Calculated properties

monoclinic CHfNZr [P2$_{1}$/m]; PW91; density of states within about 0.4 eV of the Fermi level 0.242 states/eV per atom
monoclinic O$_{2}$W [P2$_{1}$/c], with the lattice vectors of TiO$_{2}$; PBE; density of states within about 0.4 eV of the Fermi level 0.884 states/eV per atom
orthorhombic B$_{3}$Fe$_{2}$Ni [Cmcm]; LDA; density of states within about 0.4 eV of the Fermi level 0.599 states/eV per atom; spin polarisation near the Fermi level -27.45 %; largest spin moment on one atom 0.838 μB
monoclinic MoSe$_{8}$Sn$_{2}$V [P2/m]; LDA; density of states within about 0.4 eV of the Fermi level 0.583 states/eV per atom
Ti2WMoS8 [P3m1], +1.2% shear strain between [1-100] and [11-20]; GFN1-xTB (tight binding); density of states within about 0.4 eV of the Fermi level 0.385 states/eV per atom; energy relative to the unstrained cell 0.408 meV/atom; shear stress 0.628 GPa
Hf3Nb2O10 [I4/mmm], -1.2% biaxial strain in the (001) plane; r2SCAN+rVV10 (remark: doubtful: the average over energy may be far from the value at the Fermi level itself, and can even change the other way); density of states within about 0.4 eV of the Fermi level 0.545 states/eV per atom
monoclinic GeSb$_{4}$SnTe$_{8}$ [C2/m], (100) biaxial strain, ε = -0.8%; PBE; density of states within about 0.4 eV of the Fermi level 0.433 states/eV per atom; energy relative to the unstrained cell 0.750 meV/atom; mean in-plane stress, positive in tension -0.455 GPa
RhTe2 [Pa-3]; LDA; density of states within about 0.4 eV of the Fermi level 0.652 states/eV per atom
monoclinic NbO$_{4}$Si [P2]; r2SCAN; density of states within about 0.4 eV of the Fermi level 0.305 states/eV per atom
ZrFe6Ge6 [P6/mmm], +2.4% biaxial strain in the (11-20) plane, other dimensions held; PBEsol; density of states within about 0.4 eV of the Fermi level 0.925 states/eV per atom; spin polarisation near the Fermi level -25.30 %; largest spin moment on one atom 1.802 μB; energy relative to the unstrained cell 16.38 meV/atom; mean in-plane stress, positive in tension 7.003 GPa [experiment: unstrained ZrFe6Ge6 (P6/mmm): ordered moment 1.96 μB (for Fe, 2 K, powder neutron diffraction)]
Cs2LiMnC6N6 [Fm-3m], -3% uniaxial strain along [110]; PBE (remark: doubtful); density of states within about 0.4 eV of the Fermi level 0.217 states/eV per atom; spin polarisation near the Fermi level -99.89 %
orthorhombic CoPW [Pnma], ε_[010] = +1%, uniaxial; r2SCAN; density of states within about 0.4 eV of the Fermi level 0.545 states/eV per atom; energy relative to the unstrained cell 0.911 meV/atom; uniaxial stress, positive in tension 2.538 GPa
Nb7Co6 [R-3m]; LDA; density of states within about 0.4 eV of the Fermi level 1.127 states/eV per atom
RuCoCu4Al6 [P2/m], at 3 GPa; PBEsol; density of states within about 0.4 eV of the Fermi level 0.427 states/eV per atom
orthorhombic HfSe$_{8}$TiZr$_{2}$ [Pmm2]; PBEsol; density of states within about 0.4 eV of the Fermi level 0.491 states/eV per atom; spin polarisation near the Fermi level 27.52 %; largest spin moment on one atom 0.446 μB
rhombohedral La$_{3}$Pt$_{2}$ [R$\bar{3}$]; WC; density of states within about 0.4 eV of the Fermi level 0.987 states/eV per atom